{"compound": "Er2MgCu2", "space_group": "P4/mbm, no. 127", "method": "DFT-r2SCAN", "remark": "4f moments left out", "net magnetic moment μ [μ_B/atom]": 0.00}
{"compound": "Pb2InI5", "space_group": "I4/mcm", "method": "DFT-HSE06", "calculated band gap Eg [eV]": 2.41}
{"compound": "AgIn5S8", "space_group": "F-43m, no. 216", "method": "DFT-r2SCAN", "net magnetic moment μ [μ_B/atom]": 0.00}
{"compound": "Zn(NH2)2", "space_group": "I-42d, no. 122", "measured": "Zn(NH2)2 (I41/acd): volume 8.73 Å³/atom (diffraction)", "method": "DFT-r2SCAN", "mean atomic volume [Å3/atom]": 9.6}
{"compound": "Li11Ir7Pt4Ga22", "space_group": "C2/m, no. 12", "method": "BEEF-vdW", "volumetric mass density [g/cm^3]": 9.61, "total density of states (TDOS) at EF [per eV per atom]": 0.35}
{"compound": "Na2SrCuH5", "space_group": "I4/mcm", "method": "DFT-r2SCAN", "E_f [eV per atom]": -0.40}
{"compound": "HfO2: polar orthorhombic HfO2 with 1 C, 1 Ti and 1 H added, and 1 Hf removed, in charge state +1, structure 9fc1bd", "method": "PBEsol", "energy difference ΔE with respect to the starting configuration [eV]": -1.72}
{"compound": "Hg2GeO4", "space_group": "C2/c", "method": "DFT-r2SCAN", "calculated minimum direct band gap [eV]": 1.76}
{"compound": "CaLu2O4", "space_group": "Fd-3m, no. 227", "measured": "CaLu2O4 (CaFe2O4 type, Pnma): density 8.09 g/cm³ (single crystal, X-ray diffraction)", "method": "DFT-r2SCAN", "volumetric mass density [g/cm^3]": 7.20, "energy above the convex hull of competing phases [meV atom⁻¹]": 36, "cohesive energy [eV per atom]": 6.80}
{"compound": "MgSnI4", "space_group": "P-3m1, no. 164", "method": "DFT-HSE06", "calculated band gap Eg [eV]": 2.73}
{"compound": "KPF6", "space_group": "R-3", "method": "DFT-HSE06", "calculated minimum direct band gap [eV]": 10.09}
{"compound": "LaCo2GeSi", "space_group": "I4mm, no. 107", "method": "DFT-r2SCAN", "mean atomic volume [Å3/atom]": 16.8}
{"compound": "Li-doped (10^17.3 cm⁻³) ZnTe alloyed with 11% ZnSe and grown at 1000 °C with an anion share of 0.8", "method": "HSE (33% exact exchange) defect energies in mass action", "log10 p (cm^-3)": 17.69}
{"compound": "WS2 doped to 10^20.17 cm⁻³ with niobium, grown at 950 °C in 10^−3.5 bar of hydrogen with the anion chemical potential a fraction 0.6 of the way from the anion-poor to the anion-rich limit, and subsequently annealed at 600 °C", "method": "r2SCAN", "remark": "hydrogen from H2 or its compound with the anion, whichever gives it the lower chemical potential; an upper limit", "log10 of the compensating charge density in e/cm³": 12}
{"compound": "Li2YSiN3", "space_group": "C2/m, no. 12", "method": "DFT-r2SCAN", "volumetric mass density [g/cm^3]": 3.39, "energy above the convex hull of competing phases [meV atom⁻¹]": 164, "cohesive energy [eV per atom]": 4.95}
{"compound": "CuAl3P2Se2", "space_group": "P-4m2, no. 115", "system": "(001) slab", "method": "r2SCAN+rVV10", "electron affinity calculated with the slab's functional [eV]": 3.69, "IP from the functional used for the slab [eV]": 4.85}
{"compound": "beta-cadmium dihydroxide", "system": "(0001) slab", "method": "r2SCAN+rVV10", "E_vac − E_VBM [eV]": 4.53}
{"compound": "hexagonal 4H-SiC with Al at a doping level of 10^20.4 cm⁻³ (growth conditions: 2200 °C, anion share 1)", "method": "HSE06 defect energies in mass action", "log10 p (cm^-3)": 19.55, "log10 of the compensating charge density in e/cm³": 17.87, "chemical potential excess over saturation [eV]": 0.0991}
{"compound": "cation-first junction between AlSb and underlying Ga3InAs2Sb2 held at +0% strain", "method": "DFT-PBEsol", "magnitude of the lattice strain in the barrier layer [%]": 2.72}
{"compound": "IrPtSi3", "space_group": "P-3m1", "system": "(10-10) surface, another cut", "method": "DFT-r2SCAN", "E_surf [J/m2]": 1.52}
{"compound": "LiCl·H2O", "space_group": "Pmma, no. 51", "measured": "LiCl(H2O)1 (phase not stated): formation enthalpy -170.31 kcal/mol (298 K)", "method": "DFT-r2SCAN", "E_f [eV per atom]": -1.47}
{"compound": "LiB4O2N3", "space_group": "Fmm2, no. 42", "method": "r2SCAN+rVV10", "volumetric mass density [g/cm^3]": 2.13, "energy above the convex hull of competing phases [meV atom⁻¹]": 180, "cohesive energy [eV per atom]": 6.37}
{"compound": "K4InCl5", "space_group": "I4/m", "method": "r2SCAN+rVV10", "E_f [eV per atom]": -2.01}
{"compound": "NdPt2Ge2", "space_group": "P4/nmm, no. 129", "method": "DFT-r2SCAN", "mean atomic volume [Å3/atom]": 19.0}